Within r2SCAN, YGe3O6H3 [R3m] is found to have a calculated direct band gap of 2.539 eV.

Within AM05, Pb3STeSe [C2/m] (+2.4% biaxial strain in the (100) plane) is found to have a calculated direct band gap of 0.496 eV.

ordered CdSi0.5Ge0.5P1.5Sb0.5 [P1, No. 1] was studied in TPSSh, where its calculated direct band gap equals 1.302 eV.

Within rev-vdW-DF2, ordered Ga0.625Al0.375Se0.875S0.125 [P3m1, No. 156] is found to have a calculated direct band gap of 0.739 eV.

ordered RbMg0.5Hg0.5F3 [Fm-3m, No. 225] was studied in PBEsol+D3, where its calculated direct band gap equals 3.186 eV.

Within HSE06, Pb4GaTaO8 [Cmmm] (at 6 GPa) is found to have a calculated direct band gap of 2.601 eV and a hole effective mass (harmonic mean over directions) of 0.521 m0.

Within M05-2X, Ba3CaHf2S8 [P-3m1] is found to have a calculated direct band gap of 5.497 eV.

Within HSE06, Tl2RbAsF6 [Fm-3m, No. 225] is found to have a calculated direct band gap of 3.952 eV and a median energy of optical transitions of 9.019 eV.

Within HSE06+D3, LiH3N3C3Se3Cl [R3m] (at 2 GPa) is found to have a calculated direct band gap of 2.231 eV.

Within r2SCAN, ordered In0.25Ga0.75P0.5Sb0.5 [Cmm2, No. 35] (cell parameters taken from InAl3P2Sb2) is found to have a calculated direct band gap of 0.152 eV.

Ca3SrNb2O9 [P-3m1] was studied in r2SCAN, where its calculated direct band gap equals 3.505 eV.

MgHg2S2Se [Cmc21] was studied in TPSSh, where its calculated direct band gap equals 1.396 eV.

C13H10N4Te5 [C2, No. 5] was studied in RS-DDH, where its calculated direct band gap equals 2.620 eV.

YNbIr2Sb2 [Pmn21] was studied in r2SCAN0, where its calculated direct band gap equals 2.617 eV.

Within TASK, Ca3GeO [Imma, No. 74] (+1% uniaxial deformation along [100]) is found to have a calculated direct band gap of 0.862 eV. In the lab, Ca3GeO (Imma) shows an optical gap of 0.8 eV (from a Tauc plot for a direct gap, at room temperature, by diffuse reflectance, on a pressed powder).

Within LDA, KLaHf2O6 [P4/mmm, No. 123] is found to have a calculated direct band gap of 3.557 eV.